We ran rVV10 on alpha-tin(II) sulfide and found that its volume is 25.9 Å³ per atom. In experiments on it, the volume is 24.19 Å³/atom (diffraction).
We ran PBE on Cd4PbSe5 (Imm2, no. 44) and found that its volume is 31.8 Å³ per atom.
When Ge3Si (C2/m, no. 12) (-3% biaxial strain in the (001) plane) is calculated with r2SCAN+rVV10, the volume is 21.1 Å³ per atom.
When In2GaAlN4 (Cm) (-0.75% uniaxial strain along [100]) is calculated with GFN1-xTB (tight binding), the volume is 14.8 Å³ per atom.
When SnSi3C2Ge2 (Pm, no. 6) (+0.8% biaxial strain in the (010) plane) is calculated with GFN1-xTB (tight binding), the volume is 17.2 Å³ per atom.
When Ga3In4N6As (R3m, no. 160) is calculated with GFN1-xTB (tight binding), the volume is 16.0 Å³ per atom.
We ran PBEsol on NiCoSi4 (R-3m, no. 166) (+1% biaxial strain in the (10-10) plane) and found that its volume is 12.8 Å³ per atom.
When ZrHf3O8 (Pmm2, no. 25) is calculated with PET-MAD-S 1.6 (machine-learned potential), the volume is 11.2 Å³ per atom.